DFT results

Task: estimate the DFT (PBEsol) result for BaSrPb2O6 [Pmma] (Pmma order with 67% unlike pairs).
Answer: calculated energy band gap 0.33 eV

Task: estimate the PBE0 result for ordered GeZr0.5Ti0.5O3 [I4mm].
Answer: calculated lowest direct band-gap energy E_dir 4.441 eV

Task: estimate the MACE-MPA-0 (machine-learned potential) result for CaMoO6Sn [P312].
Answer: bulk modulus B_0 95 GPa

Q: What does DFT (PBE) give for ClFPb [P6_3/mmc] (-0.5% uniaxial strain along [0001]) (remark: without LO-TO splitting)?
A: The maximum zone-center phonon frequency (no LO-TO splitting) is 237 cm^-1.

Q: What does PBE+U give for CsMo2O8V [P-3m1]?
A: The maximum site-projected spin moment is 1.797 Bohr magnetons.

Q: What does PET-MAD-S 1.6 (machine-learned potential) give for HgSeSn2Te2 [P-3m1] (-1.5% biaxial strain in the (0001) plane)?
A: The average volume per atom is 29.0 Å³/atom.

Q: What does DFT (PBE) give for AlB2Fe2 [Cmmm] (-0.5% biaxial strain in the (100) plane)?
A: The average volume per atom is 9.1 Å³/atom.
As measured, unstrained AlB2Fe2 (Cmmm) has a volume of 9.28 Å³/atom (diffraction).

Q: What does DFT (PBEsol) give for As2Cl12Cs4Mn [R-3m] (-1.5% uniaxial strain along [1-100])?
A: The average volume per atom is 28.3 Å³/atom.

Q: What does DFT (PBE) give for B2Co2Cu2Rh [Pbam]?
A: The maximum site-projected spin moment is 0.000 Bohr magnetons.

Q: What does hybrid DFT (HSE06) give for O9Pb3Ti2Zr [Cmm2] (at 2.5 GPa)?
A: The calculated lowest direct band-gap energy E_dir is 4.263 eV.

Q: What does HSE06@PBE give for ordered Sn1.5Si1.5N4 [Pm] (-1.2% biaxial strain in the (010) plane)?
A: The calculated lowest direct band-gap energy E_dir is 3.010 eV.

Task: estimate the DFT (r2SCAN) result for ordered Si0.5Sn0.5 [Imm2].
Answer: Debye temperature from elastic constants 328.6 K

Task: estimate the DFT (PBEsol) result for Ag2Cd [I4/mmm] (-1.5% biaxial strain in the (001) plane).
Answer: average volume per atom 17.5 Å³/atom

Task: estimate the r2SCAN+SOC result for Si3As4 [P-43m].
Answer: bulk modulus B_0 67 GPa

Task: estimate the PBE+U result for CrMg2NO6 [Cmcm].
Answer: average volume per atom 11.6 Å³/atom

Task: estimate the PET-OMAD-S (machine-learned potential) result for O6ReW [P4/mmm] (+1% uniaxial strain along [001]).
Answer: average volume per atom 13.6 Å³/atom

Task: estimate the PET-MAD-S 1.6 (machine-learned potential) result for CGe3Si3Sn [Cm] (+3% biaxial strain in the (001) plane).
Answer: average volume per atom 20.4 Å³/atom

Task: estimate the DFT (r2SCAN) result for K2NiF4-type strontium orthotitanate (at 6 GPa).
Answer: average volume per atom 13.1 Å³/atom
Measurements on Sr2TiO4 (I4/mmm) at ambient pressure find a volume of 13.58 Å³/atom (diffraction).

Task: estimate the DFT (PBEsol) result for Ca3Cd8 [Im-3m].
Answer: average volume per atom 24.5 Å³/atom

Task: estimate the DFT (PBEsol) result for SnGe3S4 [Pm] (+0.5% uniaxial strain along [100]).
Answer: a 3.922 angstrom, b-axis lattice constant 7.680 angstrom, lattice parameter c 5.509 angstrom, mass per unit volume 4.653 g cm⁻³, mean distance to the closest neighbouring atom 2.553 angstrom and smallest first-neighbour distance of germanium 2.500 angstrom

Task: estimate the PET-OMAD-S+D3(BJ) (machine-learned potential) result for LiAlCl2Br2 [Cm].
Answer: bulk modulus B_0 23 GPa

Task: estimate the DFT (r2SCAN) result for La7Ni3 [P6_3mc] (+1% biaxial strain in the (10-10) plane).
Answer: mean density of states in a window of roughly ±0.4 eV centred on E_F 1.028 states/eV per atom

Q: What does DFT (PBEsol) give for Na6SiWO8 [P2] (-0.5% biaxial strain in the (100) plane)?
A: The elastic strain energy is 0.259 meV/atom and the average in-plane stress (tensile positive) is -0.700 GPa.

Task: estimate the DFT (PBE) result for La3GdPt4Bi4 [P-43m].
Answer: maximum site-projected spin moment 6.958 Bohr magnetons

Q: What does LAK give for Mo3CrN4 [P2/m] (remark: doubtful)?
A: The mean density of states in a window of roughly ±0.2 eV centred on E_F is 0.380 states/eV per atom, the spin polarization near the Fermi level is -5.68 % and the maximum site-projected spin moment is 2.390 Bohr magnetons.

Q: What does PET-OMat-S (machine-learned potential) give for CoMoNiSi6 [Imm2]?
A: The lowest optical phonon frequency at Γ (imaginary shown as negative) is 116.5 cm^-1.

Task: estimate the DFT (PBE) result for Cl2ErP2Ta [R-3m] (at 6 GPa).
Answer: a 4.740 angstrom, lattice parameter c 17.44 angstrom, mass per unit volume 7.062 g cm⁻³, mean distance to the closest neighbouring atom 2.566 angstrom and Er-site bond length averaged over the 8 nearest neighbours 2.798 angstrom

Task: estimate the DFT (PBEsol) result for columbite titanium dioxide (+2% uniaxial strain along [010]).
Answer: a 4.504 angstrom, b-axis lattice constant 5.608 angstrom, lattice parameter c 4.866 angstrom, mass per unit volume 4.316 g cm⁻³, mean distance to the closest neighbouring atom 1.870 angstrom and smallest first-neighbour distance of oxygen 1.870 angstrom
In the lab, TiO2 (Pbcn) shows a = 4.531, b = 5.501, c = 4.906 Å (powder, on the paper's own axes). In the lab, unstrained TiO2 (srilankite, Pbcn) shows a density of 4.37 g/cm³.

Q: What does SevenNet-l3i5 (machine-learned potential) give for C5Hf2Ta3 [R-3m] (+1% biaxial strain in the (0001) plane)?
A: The elastic strain energy is 3.616 meV/atom and the average in-plane stress (tensile positive) is 4.885 GPa.

Q: What does DFT (LDA) give for antiperovskite Cr3GaN?
A: The isotropic Poisson ratio (VRH) is 0.297, the polycrystalline longitudinal elastic wave velocity v_l is 7.827 km s⁻¹, the v_t (polycrystal) is 4.209 km s⁻¹ and the Debye temperature from elastic constants is 638.5 K.

Task: estimate the DFT (PBEsol) result for B2 MgSc.
Answer: mean density of states in a window of roughly ±0.2 eV centred on E_F 1.224 states/eV per atom and mean carrier speed at the Fermi energy 3.058 10⁵ m/s

Task: estimate the DFT (r2SCAN) result for Ge2Si2Ti3W [Pmm2].
Answer: average volume per atom 15.3 Å³/atom